Simulation summary

1. Cd4S2SeTe [Cm]: Stillinger-Weber (force field) volume 28 Å³ per atom
2. La2PbTiO6 [P4/mmm]: GGA-PBEsol formation energy -2.4 eV per atom
3. Ir4SiGe3 [R3]: GGA-PBEsol lowest optical phonon at the zone centre (negative if imaginary) 89.62 cm⁻¹
4. cubic perovskite sodium magnesium fluoride: r2SCAN meta-GGA mean electronic relative permittivity 1.873, long-wavelength refractive index (mean over directions) 1.368, birefringence (extraordinary less ordinary index) 0.000; vs expt.: NaMgF3 (neighborite, Pnma): size of the birefringence 0.003 (at 589 nm); NaMgF3 (orthorhombic perovskite (neighborite), Pnma): refractive index 1.364 (at 589 nm)
5. fluorite-type cobalt disilicide: revPBE bulk modulus 168 GPa; vs expt.: CoSi2 (Fm-3m): bulk modulus 158 GPa (298 K, 660 A film on Si(100), from fitted C11 and C12, Brillouin scattering)
6. 18R-zinc sulphide, +1% uniaxial strain along [0001], other dimensions held: Stillinger-Weber (force field) energy relative to the unstrained cell 0.609 meV/atom, uniaxial stress, positive in tension 0.992 GPa
7. cassiterite (tin dioxide), -1.6% biaxial strain in the (001) plane: PBE+D3(BJ) hole mass (harmonic mean over directions) 1.410 m_e, energy relative to the unstrained cell 6.083 meV/atom, mean in-plane stress, positive in tension -4.702 GPa
8. InGa4P5 [I-4m2]: PET-OMAD-S+D3(BJ) (machine-learned potential) shear modulus (Hill average) 40.80 GPa, Young's modulus (Hill average) 104.9 GPa, elastic constant C11 145.2 GPa, elastic constant C12 34.78 GPa, elastic constant C13 63.18 GPa, elastic constant C33 118.3 GPa
9. tungsten disulfide [P63/mmc], -1.2% biaxial strain in the (0001) plane: GFN1-xTB (tight binding) lowest optical phonon at the zone centre (negative if imaginary) 23.12 cm⁻¹
10. IrRhCo2 [Cm], +2% uniaxial strain along [010], other dimensions held: optB88-vdW density of states within about 0.2 eV of the Fermi level 1.485 states/eV per atom, mean Fermi velocity 3.031 10⁵ m/s, spin polarisation near the Fermi level -7.27 %, largest spin moment on one atom 1.174 μB
11. RuCo3NiSi10 [Cm]: PET-OMat-S (machine-learned potential) shear modulus (Hill average) 53.44 GPa, Young's modulus (Hill average) 143.9 GPa, Poisson's ratio (Hill average) 0.347, longitudinal speed of sound in a polycrystal 6.677 km/s, transverse speed of sound in a polycrystal 3.234 km/s, elastic Debye temperature 455.8 K
12. VMoSi [P-62m], at 3 GPa: GGA-PBEsol volume 14 Å³ per atom
13. Co2NiSi6 [P-3m1], -1% biaxial strain in the (0001) plane: GGA-PBEsol density of states within about 0.2 eV of the Fermi level 0.233 states/eV per atom, mean in-plane stress, positive in tension -3.585 GPa
14. Ta2NbAsO10 [Pm], at 20 GPa: MACE-MPA-0 (machine-learned potential) volume 13 Å³ per atom
15. KCdSb [P4/nmm]: DFT-LDA (remark: doubtful: the k-mesh, or the interpolation on it, may be too coarse) lowest optical phonon at the zone centre (negative if imaginary) 32.71 cm⁻¹
16. SnGe4SSe4 [C2/m]: PET-OMAD-S (machine-learned potential) volume 22 Å³ per atom
17. Cr3CuN [Pm-3m]: PET-OMat-S (machine-learned potential) shear modulus (Hill average) 88.80 GPa, Young's modulus (Hill average) 230.9 GPa, highest zone-centre vibration of the computed cell 712.4 cm⁻¹, Poisson's ratio (Hill average) 0.300, longitudinal speed of sound in a polycrystal 6.586 km/s, transverse speed of sound in a polycrystal 3.520 km/s
18. Cr2Co5Ge5 [Cmcm]: GGA-PBE lattice constant a 4.834 Å, lattice constant b 11.05 Å, lattice constant c 11.71 Å
19. CdCl2-type nickel(II) chloride, +2% biaxial strain in the (0001) plane, other dimensions held: r²SCAN+rVV10 magnetic moment 0.7 μB per atom
20. CoNiGeSi [P21]: PBE+rVV10L density of states within about 0.2 eV of the Fermi level 0.439 states/eV per atom
21. SnGeSi2O8 [Immm], -2% uniaxial strain along [100]: r2SCAN meta-GGA hole mass (harmonic mean over directions) 1.345 m_e, energy relative to the unstrained cell 5.845 meV/atom, uniaxial stress, positive in tension -10.04 GPa
22. WMoO6 [P4mm], -1.2% biaxial strain in the (001) plane: PBE0@PBE theoretical smallest direct gap 2.405 eV
23. double perovskite strontium zinc tungstate [P21/c], +1.5% uniaxial strain along [010]: PET-MAD-S 1.6 (machine-learned potential) volume 13 Å³ per atom; vs expt.: unstrained Sr2ZnWO6 (P21/c): volume 12.52 Å³/atom (diffraction)
24. TiNbC2 [R-3m]: SevenNet-l3i5 (machine-learned potential) formation energy -0.7 eV per atom